Calculated properties

| formula | symmetry | case | lab value | theory | remark | result |
|---|---|---|---|---|---|---|
| CaLaIrZn | Amm2, orthorhombic | -1.5% uniaxial strain along [001] | - | rev-vdW-DF2 | - | N(E) within ~0.2 eV of E_F 0.676 states/eV per atom; mean Fermi speed 3.623 10⁵ m/s |
| La2Ni3ZnSb4 | P-4m2, tetragonal | +1% uniaxial strain along [110] | - | BLYP | doubtful: the average over energy may be far from the value at the Fermi level itself, and can even change the other way | N(E) within ~0.2 eV of E_F 0.410 states/eV per atom |
| Cu | Fm-3m | - | - | HLE17 | - | N(E) within ~0.2 eV of E_F 0.251 states/eV per atom; mean Fermi speed 13.14 10⁵ m/s |
| tau-MnAl | P4/mmm, tetragonal | - | MnAl (τ, P4/mmm): ordered moment 1.94 μB (for Mn) | TPSS | - | N(E) within ~0.2 eV of E_F 0.513 states/eV per atom; mean Fermi speed 4.787 10⁵ m/s; spin polarization P close to the Fermi level -37.74 %; highest spin magnetic moment among all atomic sites 2.348 μ_B |
| CuSbAs2 | I-42d, tetragonal | - | - | r2SCAN | - | N(E) within ~0.2 eV of E_F 0.095 states/eV per atom |
| LaLiCu2Ni2 | P-3m1, trigonal | +2% biaxial strain in the (10-10) plane, other dimensions held | - | PBEsol | - | N(E) within ~0.2 eV of E_F 0.541 states/eV per atom; ΔE vs. the undeformed cell 6.073 meV/atom; mean in-plane stress σ_∥ (positive = tensile) 3.168 GPa |
| ZnSe | P63/mmc | - | - | PBEsol+SOC | - | N(E) within ~0.2 eV of E_F 0.158 states/eV per atom |
| Ir5Ni3 | Cmmm, orthorhombic | - | - | WC | - | N(E) within ~0.2 eV of E_F 1.623 states/eV per atom |
| V2FeNi3 | P4/mmm, tetragonal | - | - | LDA | - | N(E) within ~0.2 eV of E_F 0.873 states/eV per atom; spin polarization P close to the Fermi level 1.99 %; highest spin magnetic moment among all atomic sites 2.251 μ_B; magnetocrystalline anisotropy energy (positive for an easy axis) 0.027 meV/atom; magnetocrystalline anisotropy energy density (positive for an easy axis) 0.396 MJ/m³; orbital magnetic moment μ_L of the most magnetic species 0.040 μ_B |
| Fe2B | I4/mcm, tetragonal | at 3 GPa | Fe2B (tetragonal CuAl2-type, I4/mcm) at ambient pressure: ordered moment 1.9 μB (for Fe) | MVS | - | N(E) within ~0.2 eV of E_F 0.467 states/eV per atom; spin polarization P close to the Fermi level -56.41 %; highest spin magnetic moment among all atomic sites 2.422 μ_B |
| CaNiN | P42/mmc, tetragonal | - | - | LDA | - | N(E) within ~0.2 eV of E_F 0.439 states/eV per atom; Voigt–Reuss–Hill shear modulus 62.94 GPa; E_VRH 162.4 GPa; elastic tensor component C11 363.3 GPa; elastic tensor component C12 57.76 GPa; elastic tensor component C13 61.42 GPa |
| BaCdO2 | P4/mmm, tetragonal | - | - | LDA | - | N(E) within ~0.2 eV of E_F 0.191 states/eV per atom; mean Fermi speed 2.965 10⁵ m/s; Voigt–Reuss–Hill shear modulus 42.28 GPa; E_VRH 111.6 GPa; elastic tensor component C11 155.1 GPa; elastic tensor component C12 92.30 GPa |
| TiMnCrO6 | P312, trigonal | - | - | SCAN | not the ground state | N(E) within ~0.2 eV of E_F 0.346 states/eV per atom; spin polarization P close to the Fermi level 100 %; highest spin magnetic moment among all atomic sites 2.680 μ_B |
| MgLa2Zn3 | P4/mmm, tetragonal | +4.5% shear strain between [110] and [001] | - | AM05 | - | N(E) within ~0.2 eV of E_F 0.817 states/eV per atom |
| SrAg2Pt | Cmcm, orthorhombic | on the lattice of SrMg2Pt | - | HSE06 | - | N(E) within ~0.2 eV of E_F 0.307 states/eV per atom |
| TiSiGe | Amm2, orthorhombic | +1.5% biaxial strain in the (010) plane, other dimensions held | - | HSE06 | - | N(E) within ~0.2 eV of E_F 0.178 states/eV per atom |
| W2FeB2 | P4/mbm, tetragonal | - | - | MS-B86bl | - | N(E) within ~0.2 eV of E_F 0.404 states/eV per atom; spin polarization P close to the Fermi level -26.82 %; highest spin magnetic moment among all atomic sites 1.692 μ_B |
| ZrNbTa2Ge2 | P4mm, tetragonal | - | - | v2-sregTM | - | N(E) within ~0.2 eV of E_F 0.436 states/eV per atom |
| Ta5Cr4 | I4/mmm | -1% biaxial strain in the (110) plane | - | r2SCAN | - | N(E) within ~0.2 eV of E_F 0.798 states/eV per atom; ΔE vs. the undeformed cell 2.977 meV/atom; mean in-plane stress σ_∥ (positive = tensile) -3.172 GPa |
| BaNbAs2 | P63/mmc, hexagonal | - | - | LDA | - | N(E) within ~0.2 eV of E_F 0.660 states/eV per atom |
| NbRuCoPt | Pmmm, orthorhombic | +3% biaxial strain in the (001) plane, other dimensions held | - | BEEF-vdW | - | N(E) within ~0.2 eV of E_F 0.936 states/eV per atom; mean Fermi speed 3.107 10⁵ m/s; ΔE vs. the undeformed cell 40.59 meV/atom; mean in-plane stress σ_∥ (positive = tensile) 14.21 GPa |
| Sr3PtAl2InGe2 | Amm2 | on the lattice of Sr3PtAl2InSn2 | - | LDA | - | N(E) within ~0.2 eV of E_F 0.449 states/eV per atom |
| Cu6Se | R-3m, rhombohedral | on the lattice of Pd6Se | - | r2SCAN | - | N(E) within ~0.2 eV of E_F 0.231 states/eV per atom |
| TiNiGe | P-62m, hexagonal | at 20 GPa | - | LDA | - | N(E) within ~0.2 eV of E_F 0.630 states/eV per atom |
| Co3GaAl2In | C2/m, monoclinic | - | - | SCAN+rVV10 | - | N(E) within ~0.2 eV of E_F 0.392 states/eV per atom; spin polarization P close to the Fermi level 25.88 %; highest spin magnetic moment among all atomic sites 0.498 μ_B |
| Mg8Al | I4/mmm, tetragonal | - | - | mBEEF | - | N(E) within ~0.2 eV of E_F 0.354 states/eV per atom |
| YPt2Sn | P63/mmc | -3% uniaxial strain along [1-100] | - | r2SCAN | - | N(E) within ~0.2 eV of E_F 0.408 states/eV per atom; ΔE vs. the undeformed cell 8.904 meV/atom; uniaxial stress (+ tensile, − compressive) -4.764 GPa |
| SnTiSSe3 | Pm | - | - | r²SCAN+rVV10 | - | N(E) within ~0.2 eV of E_F 0.221 states/eV per atom |
| SrNiCoSn2 | P4/nmm, tetragonal | -1% biaxial strain in the (001) plane | - | TM | - | N(E) within ~0.2 eV of E_F 0.898 states/eV per atom |
| Mg2Pt4B | Cmmm, orthorhombic | at 6 GPa | - | SCAN | - | N(E) within ~0.2 eV of E_F 0.289 states/eV per atom |
| Ti2Rh | I4/mmm, tetragonal | +3% uniaxial strain along [001] | - | HSE06 | - | N(E) within ~0.2 eV of E_F 0.344 states/eV per atom; mean Fermi speed 5.428 10⁵ m/s; ΔE vs. the undeformed cell 8.586 meV/atom; uniaxial stress (+ tensile, − compressive) 5.758 GPa |
| Pd3Zn | Cmmm, orthorhombic | - | - | HSE06 | - | N(E) within ~0.2 eV of E_F 0.507 states/eV per atom; mean Fermi speed 5.583 10⁵ m/s |